Calculated properties

Q: What does LDA give for YGaN2 (space group I-42d)?
A: The energy of formation is -1.15 eV per atom.

Q: What does r²SCAN give for Au (space group Fm-3m)?
A: The volume is 17.6 Å³ per atom.
When Au (Fm-3m) is measured, the volume is 16.88 Å³/atom (293 K, diffraction).

Task: estimate the GGA-PBE result for CaF2 (space group Fm-3m) (at 8 GPa).
Answer: bulk modulus 113 GPa
Experimentally, CaF2 (Fm-3m) at ambient pressure has a bulk modulus of 82.71 GPa (single crystal).

Q: What does r²SCAN give for ε-HfH2?
A: The density of states within about 0.2 eV of the Fermi level is 0.166 states/eV per atom, the mean Fermi velocity is 5.142 10⁵ m/s, the Drude plasma energy (mean over directions) is 4.080 eV, the Drude plasma energy (in the basal plane) is 4.080 eV, the Drude plasma energy (along c) is 4.082 eV and the resistivity times mean free path, ρλ (mean over directions) is 18.95 10⁻¹⁶ Ω m².